Ti3Se4Br2 (C2/m); GGA-PBEsol; calculated electronic band gap 0.00 eV
ZnNiBr4 (Cmcm); HSE; calculated electronic band gap 2.96 eV
KEr2CuS4 (Cmcm); HSE (remark: 4f levels left out); calculated electronic band gap 1.96 eV
Ag2SiTe2Se (Cmc21); HSE; calculated electronic band gap 1.11 eV
NaBiSe2 (Fd-3m); HSE; calculated electronic band gap 2.04 eV
K2NaYF6 (P21/c); r2SCAN+rVV10; calculated electronic band gap 7.74 eV
GaCH3Te (C2); HSE; calculated electronic band gap 2.13 eV
Al2O3 (P-31m); HSE; calculated electronic band gap 4.42 eV [experiment: Al2O3 (R-3c): band gap 9.0 eV]
Ti5Sn2B8 (P-6m2); r²SCAN; calculated electronic band gap 0.00 eV
GeSi35C36 (P3m1); DD-r2SCANH with spin-orbit coupling; calculated electronic band gap 3.46 eV
ScNbSi2O8 (I-4m2); HSE; calculated electronic band gap 4.49 eV
La3Bi5O8I4Br4 (Cmm2); HSE; calculated electronic band gap 3.12 eV